* picotpaulite (TlFe<sub>2</sub>S<sub>3</sub>): PBE mass per unit volume 5.12 g/cm³, ΔE vs. competing phases 5 meV/atom, cohesive energy 3.98 eV/atom; vs measured: TlFe2S3 (picotpaulite): density = 5.23 g/cm³
* orthorhombic Li<sub>2</sub>CdGe (Pmmn, orthorhombic): r2SCAN E<sub>form</sub> -0.28 eV/atom
* Rb6Mg7Pb5 (I4mm): r2SCAN ΔE vs. competing phases 25 meV/atom, density of states at the Fermi energy 0.58 per eV per atom
* LuCo4Cd (F-43m): r2SCAN net magnetic moment μ 1.03 Bohr magnetons per atom
* Heusler MgPd<sub>2</sub>Sb: r2SCAN average volume per atom 17.1 A^3/atom
* orthorhombic KNaS (Pnma, orthorhombic): r2SCAN+rVV10 average volume per atom 24.5 A^3/atom
* trigonal SrCa<sub>2</sub>P<sub>2</sub> (P-3m1, trigonal): r2SCAN+rVV10 E<sub>form</sub> -1.35 eV/atom
* In2Te2Se (Imm2): r2SCAN+rVV10 calculated bandgap energy 1.12 eV
* tetragonal TiNbSi (P4/nmm, tetragonal): r2SCAN mass per unit volume 5.93 g/cm³, cohesive energy 5.92 eV/atom, density of states at the Fermi energy 0.499 per eV per atom
* orthorhombic TiNiP (Pnma, orthorhombic): r2SCAN mass per unit volume 6.19 g/cm³, ΔE vs. competing phases -111 meV/atom, cohesive energy 5.37 eV/atom, density of states at the Fermi energy 0.62 per eV per atom
* monoclinic Ag<sub>5</sub>Ni<sub>2</sub>Sb<sub>2</sub>O<sub>10</sub> (C2/m, monoclinic): r2SCAN+U mass per unit volume 6.68 g/cm³, ΔE vs. competing phases 31 meV/atom
* triclinic Ca<sub>2</sub>H(BH<sub>4</sub>)<sub>3</sub> (P1, triclinic): PBE0 electronic band gap at the PBE0 level 6.19 eV
* orthorhombic CsTlWO<sub>4</sub> (Pnma, orthorhombic): HSEsol E<sub>form</sub> -1.89 eV/atom
* UFeGa5 (P4/mmm): r2SCAN net magnetic moment μ 0.00 Bohr magnetons per atom
* D019 Fe3Ge (P63/mmc): PBE average volume per atom 12.0 A^3/atom; vs measured: volume = 12.21 Å³/atom (diffraction)
* monoclinic CoMn<sub>2</sub>F<sub>6</sub> (C2/m, monoclinic): r2SCAN+U mass per unit volume 4.44 g/cm³, ΔE vs. competing phases 25 meV/atom